Task: estimate the DFT (PBEsol) result for PtNa$_{4}$O$_{4}$ (space group I4/m).
Answer: volume 13.2 Å³/atom

Q: What does MS-PBEl give for a neutral potassium vacancy ($\mathrm{V_{K}}$) in RhNaK$_{2}$H$_{6}$ (space group P$\bar{3}$m1) (30-atom cell, μ$_{i}$ = μ$_{i}$(pure element)) (remark: doubtful: it includes the strain energy of another functional's geometry)?
A: The formation energy is 3.44 eV.

Task: estimate the DFT (PBEsol) result for a neutral Ni vacancy (site 2 of 4) in IrNi2CuAl4 (space group Pmm2) (32-atom cell, from the pure elements).
Answer: formation energy 1.09 eV

Task: estimate the r2SCAN meta-GGA result for Re substituting for Ga (site 1 of 2) in gamma-GaSe (space group R3m) (1 in 14).
Answer: calculated widest gap near the Fermi level 0.753 eV and calculated gap between filled and empty levels 0.753 eV
In the lab, undoped GaSe (R3m) shows a band gap of 2.0 eV.

Task: estimate the HISS result for the (001) face of Pt$_{8}$Ta (space group I4/mmm) (film 7.8 angstroms in thickness).
Answer: density of states within about 0.2 eV of the Fermi level 0.737 states/eV per atom

Task: estimate the r2SCAN meta-GGA result for a lutetium substitutional on scandium ($\mathrm{Lu_{Sc}}$) in AlMn$_{3}$Sc$_{2}$ (space group R$\bar{3}$m) (on 1 of 8 sublattice sites).
Answer: substitution energy 0.35 eV

Q: What does BEEF-vdW give for PtPd$_{3}$La$_{4}$Si$_{4}$ (space group C2) (remark: doubtful: it includes the strain energy of another functional's geometry)?
A: The energy of mixing from LaPdSi and LaPtSi in the I41md structure is -1.619 meV/atom.

Q: What does PET-OMat-S (machine-learned potential) give for AuTa$_{4}$C$_{2}$As (space group P$\bar{6}$m2)?
A: The formation energy is -0.53 eV/atom.

Q: What does DFT (PBEsol) give for a lead substitutional on phosphorus ($\mathrm{Pb_{P}}$) (site 1 of 2) in BaGe$_{7}$P$_{12}$ (space group R$\bar{3}$) (on 1 of 24 sublattice sites)?
A: The substitution energy is 1.26 eV.

Q: What does PBE0 give for a neutral lattice vacancy ($\mathrm{V_{I}}$) (site 1 of 4) in iodine (space group C2) (calculated in a cell of 24 atoms)?
A: The calculated widest gap near the Fermi level is 0.833 eV, the calculated gap between filled and empty levels is 0.676 eV, the net spin moment of the cell is 1 μB and the largest spin moment on one atom is 0.150 μB.
As measured, undoped I (Cmce) has a band gap of 1.3 eV.

Task: estimate the r2SCAN meta-GGA result for a mercury substitutional on zinc ($\mathrm{Hg_{Zn}}$) in InZn$_{2}$AgS$_{4}$ (space group I$\bar{4}$2m) (on 1 of 10 sublattice sites).
Answer: lattice constant a 5.620 Å, lattice constant c 11.26 Å, mean distance from the doped site to its 4 nearest neighbours 2.562 Å and change in volume per atom 1.406 %

Q: What does rev-vdW-DF2 give for ScRhAu2 (space group I-4m2)?
A: The density of states within about 0.4 eV of the Fermi level is 0.499 states/eV per atom.